Computed values

With r²SCAN, we obtain for VWPd4 in P4/mmm, No. 123 an average volume per atom of 14.7 Å³/atom.
Calculations on Y3Au2Zn in P4/mmm, No. 123 with r²SCAN yield an average volume per atom of 22.9 Å³/atom.
With r²SCAN, we obtain for NiPdCu4Zn6 in I4/mmm an average volume per atom of 12.6 Å³/atom.
With PET-OMAD-S (machine-learned potential), we obtain for Y3RhAl3Ge2 in P-62m an average volume per atom of 19.2 Å³/atom.
Calculations on CrRh4 in I4/m, No. 87 with GGA-PBEsol yield an average volume per atom of 13.2 Å³/atom.
With GGA-PBEsol, we obtain for AgIn2Se3I in P1, No. 1 an average volume per atom of 30.1 Å³/atom.
Calculations on Co3Ni in P63/mmc, No. 194 with GGA-PBEsol yield an average volume per atom of 10.4 Å³/atom.
Calculations on RbTbS2 in R-3m, No. 166 with GGA-PBEsol yield an average volume per atom of 26.6 Å³/atom. When RbTbS2 (R-3m) is measured, the volume is 27.48 Å³/atom (293 K, diffraction).